First-principles data

alpha-lithium oxide(111) surface, 10.7-Å-thick slab / PBE+D3 (remark: doubtful: it includes the strain energy of another functional's geometry) / surface energy: 1.1 J/m2
gallium telluride (space group #160), 2D form, 1 layer thick / PBE+D3(BJ) / ionization potential: 5.3 eV [expt.: GaTe (C2/m): ionisation energy = 4.95 eV]
HfSnGeSi3N8 (space group Pm) / GGA-PBE / electron effective mass: 0.37 m_e
CoAu (space group #123) / LAK / magnetic moment: 1.0 μB/atom
zinc-blende cadmium telluride(110) surface, 6.9-Å-thick slab / HSE06@PBE / ionization potential: 5.6 eV [expt.: ionisation energy = 5.78 eV ((110) face, photothreshold)]
CdMnTe2 (space group Cm) / PBEsol0 / computed widest gap near the Fermi level: 2.735 eV / computed gap between filled and empty levels: 2.735 eV / largest spin moment on one atom: 4.423 μB [expt.: CdMnTe2 (alloy, F-43m): band gap = 2.1 eV (293 K, optical absorption edge)]
δ′-dititanium nitride(110) surface, 7.3-Å-thick slab / DFT-LDA (remark: doubtful: it includes the strain energy of another functional's geometry) / surface energy: 3.2 J/m2
stishovite (silica) (space group #136), (110) surface, 8.9-Å-thick slab / r²SCAN / mean distance to the nearest neighbour: 1.729 Å / distance between the film's outermost nuclei: 8.236 Å / shortest distance between two atoms: 1.667 Å
GaF3 (space group Pm-3m) / HSE06@PBE / computed band gap: 6.6 eV [expt.: GaF3 (R-3c): band gap = 9.8 eV]
marcasite iron disulfide, chlorine substituting for sulfur, biaxial ε_∥ = +2% on (001), doping level 1/16 / GGA-PBE / lattice constant a: 4.525 Å / lattice constant b: 5.519 Å / lattice constant c: 3.377 Å / mean distance from the doped site to its 4 nearest neighbours: 2.399 Å / change in volume per atom: 0.576 %
delafossite CuInO2 (space group R-3m), (10-10) surface, 4.8 Å film / DFT-LDA / work function: 5.8 eV
bronze-phase titanium dioxide(001) surface, 12.5-Å-thick slab / PW91 / electron affinity: 4.2 eV [expt.: TiO2 (phase not stated): electron affinity = 4.2 eV (approximate, solar cell photoanode)]
TaMoS2Se2 (space group Pm), sheet, 1 layer / rev-vdW-DF2 (remark: doubtful: it includes the strain energy of another functional's geometry) / formation energy: -0.8 eV/atom
BaSr3Mg2P3Cl3 (space group #8) / GGA-PBE / electron effective mass: 0.32 m_e
Ru4GeP (space group #99) / r²SCAN / density of states within about 0.4 eV of the Fermi level: 0.894 states/eV per atom
LaIr3 (space group #12), neutral lanthanum vacancy defect (20-fold site), Ir-rich environment, 36 atoms per supercell / PET-MAD-S 1.6 (machine-learned potential) / formation energy: 2.8 eV